- Sc₂WN₄ (Fddd): PBEsol V/N 12.7 Å³/atom
- HfNi₃ (Pm3̄m): HISS V/N 12.5 Å³/atom
- cubic gallium antimonide: HSE06 V/N 28.9 Å³/atom
- CaMg₅As₄ (P3̄m1), -3% biaxial strain in the (10-10) plane: r²SCAN-L V/N 21.1 Å³/atom
- YZrTi₂P₂ (I4mm): HSE12s V/N 17.5 Å³/atom
- LuAsO4 (I41/amd): r²SCAN V/N 12.7 Å³/atom [observed: volume 12.53 Å³/atom (diffraction)]
- Sc₂SnO (R3̄m): SevenNet-0 (machine-learned potential) V/N 17.0 Å³/atom
- orthorhombic AgCNS (Pnnm), -2% biaxial strain in the (001) plane: TM (remark: doubtful: it relaxed to a cell whose proportions differ from the given one's by over 8%) V/N 18.3 Å³/atom [observed: unstrained AgCNS (Pnnm): volume 20.16 Å³/atom (diffraction)]
- Nb₂Ru₆B (Fm3̄m): HSE12 V/N 13.4 Å³/atom
- Li₂CaSe₂ (P3̄m1): PBEsol+D3(BJ) V/N 19.8 Å³/atom
- TaTiFe₄ (F4̄3m): GAM (remark: doubtful) V/N 13.6 Å³/atom
- BaSi2 (P4332): SevenNet-l3i5 (machine-learned potential) V/N 25.9 Å³/atom [observed: BaSi2 (P-3m1): volume 25.20 Å³/atom (diffraction)]